{"compound": "triclinic CoTe6O13", "space_group": "P-1", "method": "r2SCAN+U", "atomic volume [Å³ per atom]": 14, "experiment": "CoTe6O13 (R-3): volume 14.15 Å³/atom (298 K, diffraction)"}
{"compound": "cubic La7AgMn8O24", "space_group": "Pm-3m", "method": "r2SCAN+U", "atomic volume [Å³ per atom]": 12}
{"compound": "monoclinic Cu3GeO2(PO4)2", "space_group": "P21/m", "method": "r²SCAN", "atomic volume [Å³ per atom]": 11}
{"compound": "orthorhombic Bi2OSe2", "space_group": "Ibam", "method": "r2SCAN+rVV10", "atomic volume [Å³ per atom]": 24}